Computed values

r2SCAN+rVV10 predicts that tetragonal CeTh3C4 [P4/mmm, tetragonal] has a computed E_gap of 0.0 eV.
DD-r2SCANH with spin-orbit coupling gives ε-InSe [P-6m2] a computed E_gap of 1.2 eV. In the lab, it shows a band gap of 1.31 eV (4 K, near-band-edge photoluminescence peak).
r2SCANh predicts that tetragonal LiAlGeO4 [P4_122, tetragonal] has a computed E_gap of 6.2 eV.
HSE06 gives TlAlO3 [Pnma] a computed E_gap of 2.1 eV.
HSE06 gives rhombohedral tungsten ditelluride [R3m, rhombohedral] a computed E_gap of 1.4 eV. As measured, WTe2 (1T' monolayer, Pmn21) has a band gap of 0.06 eV (monolayer, film, ARPES).
HSE06 gives trigonal GaSiTe [P-3m1, trigonal] a computed E_gap of 1.3 eV.
r2SCANh predicts that rhombohedral Te15SeO48 [R-3, rhombohedral] has a computed E_gap of 2.8 eV.
HSE06 predicts that monoclinic rhenium tetrabromide [C2/m, monoclinic] has a computed E_gap of 1.7 eV.
DD-r2SCANH with spin-orbit coupling gives SrTeO3 [P21/c] a computed E_gap of 6.2 eV.
r2SCAN+rVV10 gives CsSe4S5 [P1] a computed E_gap of 1.4 eV.
HSE06 gives tetragonal In4AlSbAs4 [I-4, tetragonal] a computed E_gap of 0.8 eV.
G0W0 with spin-orbit coupling gives triclinic Y5TaWO12 [P-1, triclinic] a computed E_gap of 2.1 eV.